According to r2SCANh, YAl$_{2}$ (Fd$\bar{3}$m) has a mean atomic volume of 20.1 Å3/atom.
According to revPBE+D3, cubic Laves phase SmRh$_{2}$ has an enthalpy of formation of -0.67 eV per atom. In the lab, SmRh2 (Fd-3m) shows a formation enthalpy of -196.5 kJ/mol (direct synthesis calorimetry at 1273 K).
At the r2SCAN+rVV10 level, NaOsO$_{3}$ (Pnma) shows an enthalpy of formation of -1.47 eV per atom.
According to MS2, LiCu$_{3}$TiS$_{4}$ (P$\bar{4}$3m) has an a-axis lattice constant of 5.456 Å. In the lab, it shows a = 5.506 Å (single crystal, 293 K, single-crystal X-ray diffraction).
At the LDA level, Ni shows a mean atomic volume of 10.0 Å3/atom. As measured, Ni (Fm-3m) has a volume of 10.94 Å³/atom (293 K, diffraction).
At the HSEsol level, cubic perovskite SrGeO$_{3}$ (remark: of the electrons alone, at long wavelengths) shows a real part of the refractive index of 1.99 and a Δn of 0.000.
At the r2SCANh level, defect stannite HgIn$_{2}$Te$_{4}$ (r2SCAN+rVV10 optimized structure) shows a calculated smallest direct gap of 1.33 eV. In experiments on it, the band gap is 0.9 eV (defect stannite, single crystal, 300 K, direct, E perpendicular to c, electroreflectance).
At the BLYP level, Na$_{2}$Be$_{4}$(B$_{2}$O$_{5}$)(BO$_{3}$)$_{2}$ (P1) shows an a-axis lattice constant of 8.943 Å, a b lattice parameter of 13.026 Å, a c lattice constant of 15.450 Å, an α of 89.98 °, a unit-cell angle β of 89.97 ° and a unit cell angle ∠(a, b) of 69.87 °.
At the r2SCAN+D3 level, mixed-valence perovskite AuBr$_{3}$Cs shows a calculated smallest direct gap of 0.54 eV. Experimentally, it has a band gap of 1.6 eV.
At the HSE06+D3 level, CsHoZnTe$_{3}$ (Cmcm) (remark: 4f levels left out) shows a calculated smallest direct gap of 2.02 eV. Measurements on it find a band gap of 2.12 eV (orthorhombic, approximate).
At the vdW-DF3-opt2 level, Cs-I shows a net spin moment of 0.00 μB/atom.
At the revTPSS level, pyrite-type RuSe$_{2}$ shows an enthalpy of formation of -0.41 eV per atom. In the lab, it shows a formation enthalpy of -160 kJ/mol (at 298 K, from decomposition pressures).
At the MS2 level, A15 Nb$_{3}$Au shows a net spin moment of 0.00 μB/atom.
According to vdW-DF2, K2WO4 (C2/m) has a mean atomic volume of 19.2 Å3/atom. Measurements on it find a volume of 18.36 Å³/atom (diffraction).
According to HSEsol, helvine (Be$_{3}$Mn$_{4}$Si$_{3}$O$_{12}$S) has an aggregate shear modulus of 48.1 GPa, a polycrystalline Young's modulus E of 128 GPa, an isotropic transverse contraction ratio of 0.332, an elastic stiffness constant C$_{11}$ of 178 GPa, an elastic stiffness constant C$_{12}$ of 102 GPa and an elastic stiffness constant C$_{13}$ of 102 GPa.
According to r2SCAN+rVV10, CsTmCdTe3 (Cmcm) has an a-axis lattice constant of 4.453 Å, a b lattice parameter of 16.736 Å and a c lattice constant of 11.683 Å. In experiments on it, a = 4.457, b = 16.824, c = 11.696 Å (293 K, diffraction, on the paper's own axes).